## Ag7Pb (Fm-3m, no. 225)
r2SCAN+rVV10 results
E_f: 0.06 eV/atom

## OsRhPtNi (Pmmm), +3.6% biaxial strain in the (010) plane, other dimensions held
MACE-MPA-0 (machine-learned potential) results
E_strain: 60.32 meV/atom
mean in-plane normal stress in the tension-positive convention: 17.39 GPa

## Ag2CuSn3Y3 (P-62m, no. 189)
PET-MAD-S 1.6 (machine-learned potential) results
softest optical mode frequency at q = 0 (negative if unstable): 73.12 1/cm

## GeNi2V (I4/mmm, no. 139)
OFR2 results
density of electronic states g(E) within roughly 0.2 eV on either side of the Fermi level: 1.054 states/eV per atom
Fermi-surface average of v_F: 1.778 10⁵ m/s
spin polarization P close to the Fermi level: 35.66 %
maximum local spin moment: 0.774 μB

## Al4Pt3 (R-3m, no. 166)
SevenNet-l3i5 (machine-learned potential) results
K_0: 148 GPa

## GeMg2Te4 (I-42m, no. 121)
RS-DDH results
theoretical band gap: 1.85 eV

## Co5P2Y2 (P4/mmm, no. 123), under biaxial strain of -1.5% in the (001) plane
DFT-r2SCAN results
density of electronic states g(E) within roughly 0.2 eV on either side of the Fermi level: 0.430 states/eV per atom
spin polarization P close to the Fermi level: 6.45 %
maximum local spin moment: 1.323 μB

## V4MoSi3C8 (P3m1), on the lattice of Ta4MoSi3C8
DFT-PBEsol results
density of electronic states g(E) within roughly 0.4 eV on either side of the Fermi level: 0.603 states/eV per atom
maximum local spin moment: 0.494 μB
spin polarization P close to the Fermi level: 3.39 %

## thiourea (CH4N2S) phase VI, P = 4 GPa
r2SCAN+D3(BJ)-ATM results
V/N: 8.8 Å3/atom

## Rb2AgLuF6 (Fm-3m)
DFT-r2SCAN results
electron effective mass m*: 0.52 m₀

## In2Lu6O (Fm-3m, no. 225), under biaxial strain of -1% in the (001) plane
PET-MAD-S 1.6 (machine-learned potential) results
V/N: 22.9 Å3/atom

## C24H22N2O4 (P-1, no. 2)
r2SCAN+D3(BJ) results
remark: doubtful: two programs disagree under rVV10
V/N: 9.0 Å3/atom
experiment: volume 9.49 Å³/atom (293 K, diffraction)

## Ag2BaPd (Cmcm, no. 63)
DFT (LDA) results
remark: doubtful: it includes the strain energy of another functional's geometry
E_f: -0.25 eV/atom

## AlBa2GaH2Sn2 (P3m1, no. 156)
vdW-DF3-opt2 results
theoretical minimum direct energy gap: 0.335 eV

## AuW3 (Pm-3n, no. 223), -0.8% [111] uniaxial strain
HISS results
E_strain: -0.287 meV/atom
axial stress under uniaxial loading (tensile positive): 0.651 GPa

## TaMo2S5Te (P3m1)
r2SCAN+D3(BJ) results
E_f: -0.96 eV/atom

## HfLi2S2Se (C2/m, no. 12)
PET-OMAD-S (machine-learned potential) results
remark: without LO-TO splitting
top zone-centre optical mode: 431 1/cm

## C2N2SSc8Se3 (C2/m, no. 12)
DFT-r2SCAN results
V/N: 15.6 Å3/atom

## Co3HfTa2Zn6 (Cmm2, no. 35)
DFT-HSE06 results
density of electronic states g(E) within roughly 0.4 eV on either side of the Fermi level: 0.384 states/eV per atom

## Tl2PdS2 (Cmc21)
DFT-HSE06 results
theoretical minimum direct energy gap: 0.947 eV

## Au2Ga5InSr2 (C2, no. 5), keeping the Sr2Zn2InGa5 lattice
DFT-PBEsol results
K_0: 77 GPa

## sodium chromium disulfide (P-3m1, no. 164)
PET-OMat-S (machine-learned potential) results
V/N: 18.2 Å3/atom
experiment: NaCrS2 (R-3m): volume 17.67 Å³/atom (4 K, diffraction)

## CdMgO6Sn4 (Pm, no. 6), under biaxial strain of +1% in the (001) plane
HSE06+D3(BJ) results
theoretical minimum direct energy gap: 1.738 eV

## lead zirconate (R-3, no. 148), +0.5% [0001] uniaxial strain
DFT-r2SCAN results
V/N: 17.3 Å3/atom
experiment: unstrained PbZrO3 (Pbam): volume 14.27 Å³/atom (100 K, diffraction)